When Sn4ZrY (F-43m, no. 216) is calculated with SOGGA11 (remark: without LO-TO splitting), the highest zone-center phonon frequency is 198 cm⁻¹.

When ZnMnSr2O2S2 (Cm, no. 8) is calculated with PET-OMat-S (machine-learned potential), the shear modulus (Hill average) is 27.51 GPa, the Young's modulus (Hill average) is 71.61 GPa, the Poisson's ratio (Hill average) is 0.301, the longitudinal speed of sound in a polycrystal is 4.918 km/s, the transverse speed of sound in a polycrystal is 2.623 km/s and the elastic Debye temperature is 319.7 K.

When CdZnSSe (Pmm2) is calculated with GW (G0W0 from r2SCAN), the calculated band gap is 2.14 eV. As measured, Cd0.5Zn0.5S0.5Se0.5 (wurtzite, P63mc) has a band gap of 2.43 eV (film, 300 K, optical transmission).

We ran r²SCAN on ZnAl2SnN4 (I-4) and found that its formation energy is -0.85 eV per atom.

We ran GFN1-xTB (tight binding) on Sn5Ge3Si2 (R3m) and found that its volume is 28.3 Å³ per atom.

When Al2CoTi (P4/mmm, no. 123) is calculated with WC, the density of states within about 0.2 eV of the Fermi level is 0.867 states/eV per atom, the mean Fermi velocity is 3.120 10⁵ m/s, the spin polarisation near the Fermi level is -2.97 % and the largest spin moment on one atom is 0.344 μB.

When Zr2HfBa3O9 (P-3m1, no. 164) is calculated with evGW0@r2SCAN, the calculated smallest direct gap is 5.322 eV.

We ran GGA-PBEsol on BiSb (R3m) and found that its lattice constant a is 4.430 Å, its lattice constant c is 11.37 Å, its density is 8.527 g/cm³ and its mean distance to the nearest neighbour is 3.007 Å. When BiSb (R-3m) is measured, the density is 8.392 g/cm³ (284.15 K, specific gravity of Bi-Sb alloy).